Calculations on tetragonal Ga3Os [P4_2/mnm] with r2SCAN yield a calculated band gap E_g of 0.88 eV.

Calculations on Cu2In2Se3S [C2] with HSE06 yield a calculated band gap E_g of 0.88 eV. In experiments on CuInS0.5Se1.5 (alloy, I-42d), the band gap is 1.0 eV (film, spray pyrolysis).

With r2SCAN, we obtain for monoclinic B2Cu2SeTe3 [C2] a calculated band gap E_g of 1.29 eV.

With HSE06, we obtain for tetragonal BaFeLaO4 [I4mm] a calculated band gap E_g of 3.47 eV.

With r²SCAN+U, we obtain for orthorhombic ZFO (ZnFe2O4) [Imma] a calculated band gap E_g of 1.77 eV. Measurements on ZnFe2O4 (Fd-3m) find a band gap of 1.96 eV.

Calculations on orthorhombic Sc2Se2Te [Immm] with r²SCAN+rVV10 yield a calculated band gap E_g of 0.90 eV.

With r²SCANh, we obtain for InAsTe3 [P21/m] a calculated band gap E_g of 0.34 eV.

Calculations on rhombohedral Mg4S5Zn [R3m] with r²SCAN+rVV10 yield a calculated band gap E_g of 3.28 eV.

Calculations on wurtzite-derived N3PZn2 with DD-r²SCANH with spin-orbit coupling yield a calculated band gap E_g of 4.75 eV. When it is measured, the band gap is 3.7 eV (powder, diffuse reflectance).

Calculations on monoclinic sodium monosilicide (NaSi) [C2/c] with r2SCAN yield a calculated band gap E_g of 1.50 eV.

Calculations on Tl2Te3O7 [P-1] with HSE06 yield a calculated band gap E_g of 3.66 eV.

Calculations on NaScSi2O6 [C2/c] with HSE06 yield a calculated band gap E_g of 7.08 eV.

With TASK, we obtain for monoclinic Ca3GaN3 [P2_1/c] a calculated band gap E_g of 3.22 eV.

With HSE06, we obtain for orthorhombic strontium metaborate (SrB2O4) [Pbcn] a calculated band gap E_g of 6.83 eV.

Calculations on orthorhombic rubidium calcium trifluoride (RbCaF3) [Pnma] with G0W0 with spin-orbit coupling yield a calculated band gap E_g of 11.13 eV. Measurements on RbCaF3 (perovskite, Pm-3m) find a band gap of 10.8 eV (impurity luminescence excitation spectrum).

Calculations on tetragonal dimagnesium titanate (Mg2TiO4) [P4_122] with HSE06 yield a calculated band gap E_g of 5.23 eV.

With HSE06, we obtain for rhombohedral CaHfN2 [R-3m] a calculated band gap E_g of 1.44 eV.

With r2SCAN, we obtain for tetragonal In3Mg2Zr [P4/mmm] a calculated band gap E_g of 0.00 eV.

With HSE06, we obtain for MnScO3 [P21/c] a calculated band gap E_g of 2.75 eV.

Calculations on BaSn3O4 [R3m] with HSE06 yield a calculated band gap E_g of 1.89 eV.

With HSE06, we obtain for tetragonal zirconium orthogermanate (ZrGeO4) [I4_1/amd] a calculated band gap E_g of 6.31 eV.

Calculations on tetragonal CuIn2PSe2 [I-4m2] with HSE06 yield a calculated band gap E_g of 0.81 eV.

With GW (G0W0@r²SCAN), we obtain for β-NaFeO2-type lithium gallium sulfide (start: r²SCAN) a calculated band gap E_g of 4.90 eV. As measured, it has a band gap of 4.15 eV (orthorhombic Pna21, single crystal, optical absorption).

With HSE06, we obtain for rhombohedral Cr3Mg2ScSe8 [R-3m] a calculated band gap E_g of 1.86 eV.